- trigonal MgCdNF [P3m1], at 6 GPa: rSCAN volume per atom 14 Å^3/atom
- tetragonal BaSnZr₂O₆ [P4/mmm], at 4 GPa: DFT (PBEsol) volume per atom 14 Å^3/atom
- trigonal GaNbCGe [P3m1]: MACE-MPA-0 (machine-learned potential) volume per atom 17 Å^3/atom
- cubic molybdenum (Mo) [Fm3̄m]: r2SCAN+rVV10 volume per atom 16 Å^3/atom; vs experiment: Mo (Im-3m): volume = 15.57 Å³/atom (diffraction)
- monoclinic antimony tribromide (SbBr₃) [C2/m], under uniaxial strain of -2.4% in the [100] direction: PBEsol+D3(BJ) volume per atom 31 Å^3/atom; vs experiment: unstrained SbBr3 (P212121): volume = 34.39 Å³/atom (diffraction)
- monoclinic In₅GaNAs₅ [Cm], under uniaxial strain of +1.5% in the [001] direction: DFT-LDA volume per atom 24 Å^3/atom
- trigonal Cd₃PbS₃Se [P3m1]: PET-MAD-S 1.6 (machine-learned potential) volume per atom 28 Å^3/atom
- ZnS [P63mc], at 12 GPa, started as wurtzite: PET-MAD-S 1.6 (machine-learned potential) volume per atom 17 Å^3/atom; vs experiment: ZnS (P63mc) at ambient pressure: volume = 19.81 Å³/atom (diffraction)
- Ga2Al3As3Sb2 [R3m], +3% biaxial strain in the (11-20) plane: DFT (PBEsol) volume per atom 26 Å^3/atom
- monoclinic Si₂GeO₆ [C2], +3% isotropic strain within the (001) plane: rigid-ion Morse (force field) volume per atom 15 Å^3/atom
- rhombohedral CoNiTi₂O₆ [R3], under uniaxial strain of +1.2% in the [0001] direction: r2SCAN meta-GGA (remark: not the ground state) volume per atom 10 Å^3/atom
- Y2ScAlO6 [P-6m2]: DFT (PBEsol) volume per atom 13 Å^3/atom
- hexagonal Ag₃In [P6̄m2]: PET-MAD-S 1.6 (machine-learned potential) volume per atom 19 Å^3/atom; vs experiment: Ag3In (Pm-3m): volume = 17.79 Å³/atom (diffraction)
- hexagonal ordered Sc₀.₆₂₅Al₀.₃₇₅N [P6̄m2], P6̄m2 ordered phase, 75% dissimilar pairs: PET-MAD-S 1.6 (machine-learned potential) volume per atom 12 Å^3/atom
- trigonal ZrSnS₃Se [P3m1]: PBE+D3(BJ) volume per atom 23 Å^3/atom
- HfZrO4 [Pmmn], -1% biaxial strain in the (001) plane: PET-OMAD-S+D3(BJ) (machine-learned potential) volume per atom 11 Å^3/atom